Computed values

compound & space group & theory & result & lab value \\
\hline
Ca2La2Ir & P4/mmm & r2SCAN meta-GGA & volume 37.0 Å³/atom & - \\
Rb2TiSi6O15 & No. 9 & r2SCAN meta-GGA & elastic constant (C11) 118 GPa; elastic constant (C12) 3.1 GPa; elastic constant (C13) 25.8 GPa; elastic constant (C22) 85.8 GPa; elastic constant (C23) 6.9 GPa; elastic constant (C33) 108 GPa & - \\
C4H13Cl2N5O2 & No. 15 & r²SCAN+rVV10 & volume 9.6 Å³/atom & volume = 10.19 Å³/atom (298 K, diffraction) \\
TiVMoRh & No. 99 & r2SCAN meta-GGA & quadrupole coupling size (V) 0.459 MHz; highest NQR line (V) 0.098 MHz; field gradient Vzz (Mo) 8.76 ×10²¹ V/m²; field gradient's asymmetry (Mo) 0.00; quadrupole coupling size (Mo) 4.66 MHz; highest NQR line (Mo) 1.40 MHz & - \\
Y2ScGa & P4/mmm & r2SCAN meta-GGA & mean spins with what they induce (Sc) 2.12 μB & - \\
Ta2V3W6 & No. 12 & r2SCAN meta-GGA & states at the Fermi level 0.64 per eV per atom & - \\
Y2Pt6Ge & No. 164 & r2SCAN meta-GGA & calculated band gap 0.00 eV & - \\
Ti4FeN2 & No. 63 & r2SCAN meta-GGA & electrons per atom (filled shells, Ti 3d) 2.7; band centre from the Fermi level (filled shells, Ti 3d) -2.43 eV; electrons per atom (filled shells, Fe 3d) 6.9; band centre from the Fermi level (filled shells, Fe 3d) -1.86 eV; electrons per atom (filled shells, N 2p) 4.2; band centre from the Fermi level (filled shells, N 2p) -5.14 eV & - \\